Within DFT-HSE06, Al2F3 (C2/m) (remark: doubtful: it includes the strain energy of another functional's geometry) is found to have a ΔHf of -2.58 eV atom⁻¹.

delta-GaSe (+1.2% shear strain between [11-20] and [0001]) was studied in DFT (LDA), where its calculated electronic band gap equals 0.81 eV. As measured, GaSe (P63mc) has a band gap of 2.3 eV (film, 3 layers, 77 K, scanning tunnelling spectroscopy).

Within HSE06+BSE, CS14 (R-3m, no. 166) (at 2 GPa) is found to have a binding energy of the lowest zero-momentum exciton of 1.008 eV and an energy of the lowest optically active exciton of 2.714 eV.

Hg2ZnSb2 (P3m1, no. 156) (-1% biaxial strain in the (0001) plane) was studied in DFT-PBEsol, where its mean density of states in a window of roughly ±0.2 eV centred on EF equals 0.408 states/eV per atom, its strain energy Es equals 1.461 meV per atom and its avg. in-plane stress (+ = tension) equals -0.810 GPa.

Within DFT-PBEsol, Ti5TaSb2 (P-4m2, no. 115) (-2% uniaxial strain along [001]) is found to have a strain energy Es of 4.169 meV per atom and a uniaxial stress (+ tensile, − compressive) of -3.992 GPa.

rosiaite-type PbSb2O6 (+1.5% uniaxial strain along [1-100]) was studied in DFT-r2SCAN, where its directionally averaged hole effective mass (harmonic mean) equals 0.676 m₀, its strain energy Es equals 1.606 meV per atom and its uniaxial stress (+ tensile, − compressive) equals 2.451 GPa.

Within DD-RSH-CAM, CsRbLa2O4 (P-6m2, no. 187) (-3% uniaxial strain along [1-100], other dimensions held) is found to have a calculated electronic band gap of 5.59 eV.

ordered Cd0.25Mg0.75O (R-3m, no. 166) was studied in RPA@r2SCAN, where its ΔHf equals -2.57 eV atom⁻¹.